Computed values

DFT-PBE predicts that LaLuAl2O6 (space group I-42m) (-0.75% biaxial strain in the (001) plane) has a lattice constant a of 5.253 Å, a lattice constant c of 7.606 Å, a density of 7.339 g/cm³, a mean distance to the nearest neighbour of 2.001 Å, a shortest distance from Al to its first shell of neighbours of 1.901 Å and a longest distance from Al to its first shell of neighbours of 1.908 Å.
PET-OMat-S (machine-learned potential) gives H2MnFeO4 (space group Pmc21) (-1.5% uniaxial strain along [010]) an energy relative to the unstrained cell of 0.843 meV/atom and a uniaxial stress, positive in tension of -2.086 GPa.
PET-MAD-S 1.6 (machine-learned potential) gives AgGeF6 (space group P-1) (remark: without LO-TO splitting) a highest zone-center phonon frequency of 672 cm-1.
DFT-PBE predicts that titanium dioxide-II has a volume of 10 Å³/atom. When TiO2 (P42/mnm) is measured, the volume is 10.39 Å³/atom (300 K, diffraction).